{"formula": "CrFe3Ir4", "sg": "I4/mmm", "xc": "PBEsol", "remark": "doubtful", "bulk modulus [GPa]": 250}
{"formula": "Pb1 S1 Se1 Sn1", "sg": "P2/m", "case": "Se(Sn)⁰ center (next to 4 S and 2 Se), pure-element reservoirs, 32-atom supercell", "xc": "r2SCAN-L", "remark": "doubtful: it includes the strain energy of another functional's geometry", "formation energy [eV]": 2.09}
{"formula": "Mo3 Se6 Te2 W1", "sg": "Imm2", "xc": "HSE06", "calculated widest DOS gap near the Fermi level EF [eV]": 1.084, "calculated occupied-unoccupied gap [eV]": 1.084}
{"formula": "Ni1 V1", "sg": "Pmma", "xc": "r2SCAN", "cell parameter a [Å]": 4.169, "unit-cell parameter b [Å]": 2.495, "lattice parameter c [Å]": 4.508, "mass density [g/cm³]": 7.765, "average nearest-neighbor distance [Å]": 2.495, "mean separation ⟨d⟩ between nickel and its 12 closest neighbors [Å]": 2.544}
{"formula": "(010) Bi1 La1 O2 Se1 surface", "sg": "P2₁/m", "case": "8.1 Å thick layer", "xc": "LDA", "remark": "doubtful: it includes the strain energy of another functional's geometry", "surface energy γ [J/m2]": 0.70}
{"formula": "Ni5 Pd1 Sn1 Sr2", "sg": "Cm", "xc": "optB86b-vdW", "remark": "doubtful: it includes the strain energy of another functional's geometry", "formation energy referenced to the C2/m phases of Sr₂Pd₆Sn and Sr₂Ni₆Sn [meV per atom]": 7.017}
{"formula": "MnCo2Sn", "sg": "P4/mmm", "xc": "BEEF-vdW", "remark": "doubtful: it includes the strain energy of another functional's geometry", "formation enthalpy [eV atom⁻¹]": -0.02, "experiment": "MnCo2Sn (Fm-3m): formation enthalpy = -62.5 kJ/mol (give or take 0.029, at 298 K, by direct synthesis calorimetry)"}
{"formula": "As1 Ba2 Ca2 P3 Sn2", "sg": "Cm", "xc": "HSE06", "cell volume per atom [Å³/atom]": 29.0}
{"formula": "Ca2 In1 Zn3", "sg": "Cm", "case": "Ga(In) center, 1 out of 4", "xc": "r2SCAN+SOC", "mean density of states in a window of roughly ±0.4 eV centred on EF [states/eV per atom]": 0.437}
{"formula": "Rb2CuAgZn2S4", "sg": "C2/m", "xc": "AM05", "remark": "doubtful: it includes the strain energy of another functional's geometry", "formation energy referenced to the Cmme phases of RbAgZnS₂ and RbCuZnS₂ [meV per atom]": -0.430}
{"formula": "(010) Cd2 Se1 Te1 surface", "sg": "Pmn2₁", "case": "8.9 Å thick layer", "xc": "PET-MAD-S 1.6 (machine-learned potential)", "surface energy γ [J/m2]": 0.27}
{"formula": "HfSn2GeO8", "sg": "Immm", "case": "neutral O vacancy (next to 1 Ge, 1 Hf and 1 Sn), 24-atom cell", "xc": "HSE06", "calculated widest DOS gap near the Fermi level EF [eV]": 2.899, "calculated occupied-unoccupied gap [eV]": 2.899}
{"formula": "Cs1 H3 Na2", "sg": "Immm", "case": "Pb(Na) center, 1 out of 18", "xc": "r2SCAN+rVV10", "ΔE_sub [eV]": 2.36}
{"formula": "TiNi3Si8", "sg": "C2/m", "case": "Sb substituting for Si (site 2 of 4), 1 in 24", "xc": "OFR2", "mean density of states in a window of roughly ±0.4 eV centred on EF [states/eV per atom]": 0.414}
{"formula": "Mg2 Pd3 Zr3", "sg": "P6₃/mcm", "case": "Mg(Zr)⁰ center, pure-element reservoirs, 32-atom supercell", "xc": "LDA", "remark": "doubtful: it includes the strain energy of another functional's geometry", "formation energy [eV]": 0.12}
{"formula": "(110) Co3 Ni4 Pt2 surface", "sg": "C2/m", "case": "9.7 Å thick layer", "xc": "HSE06", "remark": "doubtful: it includes the strain energy of another functional's geometry", "surface energy γ [J/m2]": 1.66}